Simulation summary

formula	space group	case	functional	remark	result	expt.
As2CsMg2Na	P4mm	-	DFT (r2SCAN)	-	volume per atom 29.2 Å³/atom	-
GaIn2N5Sc2	R3m	-	hybrid DFT (HSE06)	-	calculated bandgap energy 2.92 eV	-
HfO6TaY	P42nm	-	TM	-	effective mass of electrons 1.60 m₀	-
N2Zr3	R-3m	P = 3 GPa	SCAN+rVV10	-	calculated bandgap energy 0.00 eV	-
HgI	I4/mmm	-	PBEsol+D3(BJ)	doubtful: it relaxed to a cell whose proportions differ from the given one's by over 8%	volume per atom 31.6 Å³/atom	volume = 35.39 Å³/atom (diffraction)
Ti4Pt4Sn3Si	P-43m	-	PET-OMAD-S (machine-learned potential)	-	bulk elastic modulus 148 GPa	-
Al2In2N7Sc3	R-3m	biaxial ε_∥ = +1%, (0001) plane	DFT (r2SCAN)	-	volume per atom 11.0 Å³/atom	-
AuCuPd2	P4/mmm	-	PET-OMat-S (machine-learned potential)	-	heat of formation -0.11 eV/atom	-
Ga2Ir3Zn	P4/mmm	-	HSE12s	-	volume per atom 13.6 Å³/atom	-
Pd8Ag	I4/mmm	-	r²SCAN+SOC	-	density of states N(E) averaged over approximately E_F ± 0.4 eV 1.523 states/eV per atom	-
IrRhPt10	I4/mmm	+3% biaxial strain in the (001) plane	DFT (PBEsol)	without LO-TO splitting	ω_max(Γ) 203 1/cm	-
CHfN2Nb2	I4mm	-	MACE-MPA-0 (machine-learned potential)	-	heat of formation -1.17 eV/atom	-
NiSi4Ti	R-3m	under uniaxial strain of +0.75% in the [11-20] direction	DFT (r2SCAN)	without LO-TO splitting	ω_max(Γ) 423 1/cm	-
SrLaNb2O6	I-42m	-	r²SCAN-L	-	volume per atom 13.2 Å³/atom	-
LaO8V2Y	I-4	ε_biax = -3% in the (100) plane, all other strains zero	SevenNet-0 (machine-learned potential)	-	strain-induced change in total energy 21.58 meV per atom; average in-plane stress (σ_xx + σ_yy)/2 (tensile > 0) -9.486 GPa	-
AlBiLiO6Sc	R3	under uniaxial strain of +1.5% in the [1-100] direction	SOGGA	-	direction-averaged optical dielectric constant 5.214; zero-frequency electronic refractive index (directional average) 2.284	-